Simulation summary

crystal & symmetry & system & method & remark & result & lab value \\
\hline
Cs₄HFBr₂ & Cmmm & on the lattice of Cs4HFI2 & PBE0@PBE & - & theoretical energy band gap 4.46 eV & - \\
Ti$_{5}$Al$_{2}$C$_{3}$ & R$\bar{3}$m & +1% axial strain in the [0001] direction & PET-MAD-S 1.6 (machine-learned potential) & - & volume per atom 13.3 Å3/atom & - \\
cubic Laves phase ScIr$_{2}$ & - & - & r2SCAN meta-GGA & - & density of states within about 0.2 eV of the Fermi energy 0.627 states/eV per atom & - \\
AlB$_{5}$P$_{6}$ & P$\bar{6}$2m & - & GFN1-xTB (tight binding) & - & volume per atom 17.5 Å3/atom & - \\
BST 50/50 & Pm & - & r2SCAN meta-GGA & doubtful: it includes the strain energy of another functional's geometry & E$_{form}$ -3.43 eV per atom & - \\
titanium(II) selenide & P6$_{3}$/mmc & +2.4% (0001) biaxial strain, out-of-plane dimension fixed & rev-vdW-DF2 & - & density of states within about 0.2 eV of the Fermi energy 0.747 states/eV per atom; strain energy 13.40 meV/atom; half-trace of the in-plane stress tensor (compression negative) 5.080 GPa & - \\
InCrO$_{3}$ & Pna2$_{1}$ & - & r²SCAN+rVV10 & - & net spin moment 0.60 Bohr magnetons per atom & - \\
Ta2NbN3 & P-6m2 & - & DFT (PBE) & - & E$_{form}$ -1.16 eV per atom & - \\
NbNiC & Pmma & - & DFT (PBE) & - & largest local magnetic moment (spin contribution) 0.000 μ_B & - \\
K$_{4}$HfCO$_{6}$ & Imm2 & - & DFT-LDA & doubtful: it includes the strain energy of another functional's geometry & E$_{form}$ -2.25 eV per atom & - \\
VOs$_{2}$Al & Fm$\bar{3}$m & - & MACE-MPA-0 (machine-learned potential) & - & lowest optical phonon frequency at Γ (imaginary shown as negative) 158.8 1/cm & - \\
ordered PbS$_{0.5}$Se$_{0.5}$ & R$\bar{3}$m & - & HSE06 hybrid DFT & - & theoretical smallest direct gap 0.679 eV & PbS0.5Se0.5 (alloy, Fm-3m): band gap = 0.33 eV (300 K) \\
WMo3Se8 & P-6m2 & +1% uniaxial strain along [1-100], other dimensions held & PBE+D3(BJ) & - & strain energy 1.140 meV/atom; uniaxial stress (tension positive) 1.830 GPa & - \\
litharge-type tin(II) oxide & - & (001) biaxial strain, ε = +2% & DFT-LDA & - & volume per atom 16.9 Å3/atom & unstrained SnO (P4/nmm): volume = 17.48 Å³/atom (diffraction) \\
Ta$_{4}$AlC$_{3}$ MAX phase & - & - & rev-vdW-DF2 & doubtful: it includes the strain energy of another functional's geometry & E$_{form}$ -0.65 eV per atom & - \\
KSnAsCl$_{2}$ & P$\bar{6}$m2 & - & PET-OMat-S (machine-learned potential) & - & E$_{form}$ -0.95 eV per atom & - \\